Computed values

Li₂KAsBr₆ in No. 148 was studied in DFT (PBEsol), where its computed band gap equals 3.11 eV. Within HSE06 hybrid DFT, CdInLa₂ in No. 123 is found to have a computed band gap of 0.00 eV. TaMnIrNi in Pmmm was studied in r2SCAN meta-GGA, where its computed band gap equals 0.00 eV. PbCdBr2I2 in C2/m was studied in GW (G₀W₀@HSE06), where its computed band gap equals 4.23 eV. In₂CaSe₄ in No. 97 was studied in DD-r²SCANH, where its computed band gap equals 2.85 eV. As measured, SnZnO3 (R-3) has a band gap of 3.7 eV (powder, optical absorption). Within DD-r²SCANH, SnZnO₃ in No. 38 is found to have a computed band gap of 3.53 eV. Within GW (G₀W₀@r²SCAN), ScBaSiF in No. 129 is found to have a computed band gap of 1.69 eV. As measured, unstrained BaO (Fm-3m) has a band gap of 4.2 eV (single crystal). Within sX-LDA, NiAs-type BaO (under biaxial strain of -2% in the (112̄0) plane) is found to have a computed band gap of 3.51 eV. Within HISS, Ge₂O₃ in No. 148 is found to have a computed band gap of 4.30 eV. Within HSE06 hybrid DFT, AlRuZr₄N₂ in No. 187 is found to have a computed band gap of 0.00 eV. As measured, unstrained FeGe (hexagonal kagome (CoSn type), P6/mmm) has a band gap of 0 eV (metallic, no gap). hexagonal FeGe in P6/mmm (-1.2% uniaxial strain along [1-100]) was studied in HSE06 hybrid DFT, where its computed band gap equals 0.00 eV. Within optB88-vdW, Mg2Cd3S3Se2 in R3m (-1.5% biaxial strain in the (0001) plane) is found to have a computed band gap of 0.77 eV. Within HSE06+D3, 3R-MoS2 in R3m (+2% uniaxial strain along [1-100]) is found to have a computed band gap of 1.43 eV. MoTiNb₂ in No. 216 (using the Nb₂WMo cell parameters) was studied in r2SCAN meta-GGA, where its computed band gap equals 0.00 eV. In the lab, unstrained ZnO (zinc blende, F-43m) shows a band gap of 3.27 eV. zinc-blende ZnO (+4.5% [001] uniaxial strain) was studied in TM, where its computed band gap equals 0.47 eV. As measured, unstrained CdS (phase not stated) has a band gap of 2.4 eV (bulk macrocrystals). rock-salt CdS in No. 225 (under biaxial strain of +1% in the (111) plane) was studied in AM05 (remark: doubtful: the gap is so narrow that the bands may be crossed or inverted), where its computed band gap equals 0.13 eV. Zn₂CuLa in No. 160 (using the LaPtZn₂ cell parameters) was studied in HSE12s, where its computed band gap equals 0.00 eV. NbLaCa₂O₆ in No. 146 (pressurized to 4 GPa) was studied in mBJ, where its computed band gap equals 4.59 eV. Within r²SCANh, FrCsAt2 in P4/mmm is found to have a computed band gap of 3.82 eV. Within DFT (PBEsol), Cd₂KCsP₂ in No. 12 is found to have a computed band gap of 0.34 eV. BiCu₂In in No. 59 was studied in HSEsol, where its computed band gap equals 0.00 eV. Pd₂P in No. 225 was studied in DFT-LDA, where its computed band gap equals 0.00 eV. Within HSE06 hybrid DFT, InSrNaF₆ in No. 149 (using the NaSrGaF₆ cell parameters) (remark: doubtful: two programs disagree under PBEsol) is found to have a computed band gap of 8.02 eV. 1T-VSe₂ (shear strain of +4.5% between the [11̄00] and [112̄0] directions) was studied in BEEF-vdW, where its computed band gap equals 0.00 eV.